Q: What does LDA give for Re2SSe7W2 (Pm)?
A: The density of states within about 0.4 eV of the Fermi level is 0.379 states/eV per atom.

Task: estimate the r²SCAN+rVV10 result for NbSe5Te3W3 (Cm) (remark: doubtful: it includes the strain energy of another functional's geometry).
Answer: energy of formation -0.47 eV/atom

Q: What does PBE give for AlGePr (I4_1md)?
A: The net moment is 0.75 μB/atom.
When it is measured, the net moment is 0.767 μB/atom (along c, at a low temperature, from the magnetisation, on a single crystal).

Task: estimate the r2SCAN result for C5W6 (C2/m) (remark: doubtful: it includes the strain energy of another functional's geometry).
Answer: energy of formation 0.11 eV/atom